First-principles data

At the LDA (VWN) level, hcp Co (space group P63/mmc) (+1.5% shear strain between [1-100] and [0001]) shows a calculated E<sub>gap</sub> of 0.00 eV. In experiments on unstrained Co (P63/mmc), the band gap is 0 eV (a metal, no gap). According to LDA, γ-H4NBr (space group P4/nmm) (remark: without LO-TO splitting) has a highest phonon wavenumber at q = 0 (without LO–TO splitting) of 3060 1/cm. When H4NBr (phase II, disordered cubic (CsCl type), P-43m) is measured, the highest zone-centre phonon is 3135 cm⁻¹ (single crystal, 300 K, F2 N-H stretch (nu3), highest Raman-active fundamental, Raman scattering). According to PBEsol, NbHfN<sub>2</sub> (space group No. 187) ((1+1) SL) has a c-axis unscreened plasma energy of 5.553 eV, an orientation-averaged ρλ product of 12.98 10⁻¹⁶ Ω m², a basal-plane resistivity scaling figure of merit (ρ<sub>0λ</sub>) of 18.01 10⁻¹⁶ Ω m², a ρλ product along [001] of 8.321 10⁻¹⁶ Ω m², a Poisson's ratio (Hill) of 0.259 and a polycrystalline longitudinal sound velocity of 6.878 km s⁻¹. According to AM05, Na3Ba2CaP2As (space group Amm2) has a calculated E<sub>gap</sub> of 1.11 eV.